DFT results

With HSE06, we obtain for zinc-blende ScN (F-43m) a calculated band gap Eg of 3.6 eV. When ScN (rock salt, Fm-3m) is measured, the band gap is 1.2 eV (ARPES). Calculations on Al7Co (P2/m) with revTPSS yield an electronic DOS in a window of about ±0.4 eV centered on the Fermi energy of 0.458 states/eV per atom. Calculations on the Sc_Zr defect in ZrHf2S2Se4 (P3m1) (1 in 4) with r2SCAN+rVV10 yield a ΔE_sub of 0.4 eV. With r2SCAN, we obtain for Ti substituting for Nb in Hf2NbC3 (P-3m1) (1 in 4) a unit cell dimension a of 3.233 Å, a lattice parameter c of 7.927 Å, a mean distance between the dopant and its 6 nearest neighbours of 2.247 Å and an atomic volume change ΔΩ/Ω0 of -0.618 %. Calculations on a ZnCdSeTe(010) slab (Cc) (8.6 Å film) with optB88-vdW yield an ionisation energy of 5.7 eV. With HSE06, we obtain for the (001) surface of LaTaO4 (I41/a) (11.5 Å film) an electron affinity of 2.0 eV. With PBEsol, we obtain for ZrHfCSb (P-3m1) an elastic modulus C33 of 253.1 GPa, an elastic modulus C44 of 115.4 GPa, a Poisson's ratio (Voigt–Reuss–Hill average) of 0.307, a longitudinal acoustic velocity (polycrystalline average) of 4.939 km s⁻¹, an aggregate shear-wave velocity VS of 2.605 km s⁻¹ and a Debye temperature (elastic) of 335.9 K. With r2SCAN, we obtain for the Co_Mn^{×} defect (next to 4 Co and 4 Ni) in NiCo3Mn4 (P4/mmm) (32-atom cell) a mean outward displacement of first-shell atoms from the defect site of -0.054 Å and a largest displacement of a host atom of 0.072 Å. Calculations on Ru4Ti5MgZr2 (I4/mmm) (middle pair) with HSE06 yield an electronic DOS in a window of about ±0.4 eV centered on the Fermi energy of 0.468 states/eV per atom. With SevenNet-0 (machine-learned potential), we obtain for the Vac_V^{×} defect in VTe4 (Cccm) (30-atom cell, V-rich) a ΔEf of 1.1 eV. Calculations on the V_Y^{×} defect (site 1 of 2) in BiSn5Y8 (I-4) (28-atom cell) with HSE06 yield an electronic DOS in a window of about ±0.4 eV centered on the Fermi energy of 0.252 states/eV per atom. Calculations on a ZnSr2PAs(110) slab (Cmc21) (4.1 Å film) with HISS yield an electron affinity of 1.9 eV.